First-principles data

Measurements on unstrained HgBr2 (Cmc21) find a band gap of 3.6 eV (diffuse reflectance). At the LDA (VWN) level, mercuric bromide (space group P4_2/nmc, no. 137) (-2% (001) biaxial strain) shows a computed min. direct gap of 1.131 eV.
According to PBE, PtP2SnSe6 (space group C2, no. 5) (+1% uniaxial strain parallel to [001]) has a computed min. direct gap of 0.748 eV.
At the HSE06 level, LaYSc2O6 (space group Pm, no. 6) shows a computed min. direct gap of 4.913 eV.
At the LDA level, Sn2CSe6 (space group C222, no. 21) (at 3 GPa) (remark: doubtful: the gap is so narrow that the bands may be crossed or inverted) shows a computed min. direct gap of 0.124 eV.
Measurements on unstrained AlAs (F-43m) find a smallest direct gap of 3.1 eV (0 K, at zone centre). According to PBE0, wurtzite AlAs (space group P63mc) (-2% biaxial strain in the (10-10) plane) has a computed min. direct gap of 2.956 eV.
At the GW (G₀W₀@PBEsol) level, Al3InP4 (space group P-43m, no. 215) (+1% (001) biaxial strain) shows a computed min. direct gap of 2.147 eV.
In experiments on SiO2 (P42/mnm), the optical gap is 8.75 eV (single crystal, 290 K, optical absorption threshold). At the PBE0@PBE level, low cristobalite (silica) shows a computed min. direct gap of 8.197 eV.
Experiment gives Sr2CaMoO6 (P21/c) an optical gap of 2.7 eV (at room temperature, from the onset of optical absorption). At the HSE06@PBE level, Sr2CaMoO6 (space group Fm-3m, no. 225) shows a computed min. direct gap of 3.984 eV.
At the HSE06@PBE level, GaAl2As3 (space group I-4m2) (+2% biaxial strain in the (001) plane, other dimensions held) shows a computed min. direct gap of 1.435 eV.
At the r²SCAN+rVV10 level, Sc2InAl2N5 (space group Immm) shows a computed min. direct gap of 2.047 eV.
According to RPBE, PbMg3S2Se2 (space group Cmmm, no. 65) has a computed min. direct gap of 2.142 eV.
In experiments on CdCl2 (R-3m), the band gap is 6.4 eV (single crystal, near-normal-incidence reflectance). According to HSEsol, cadmium chloride (space group R-3m, no. 166) has a computed min. direct gap of 4.870 eV.
According to rev-vdW-DF2, PtSi4C4Sn (space group R3m, no. 160) has a computed min. direct gap of 0.556 eV.
In experiments on TlCl (Pm-3m), the smallest direct gap is 3.42 eV. At the GW (G₀W₀@PBE) level, TlCl (space group F-43m) shows a computed min. direct gap of 5.314 eV.
As measured, SnO2 (P42/mnm) has a band gap of 3.5 eV (approximate). At the PBE level, anatase-type tin dioxide shows a computed min. direct gap of 1.062 eV.
According to HSE06@PBE, CdMgBr2I2 (space group Pmm2, no. 25) has a computed min. direct gap of 3.350 eV.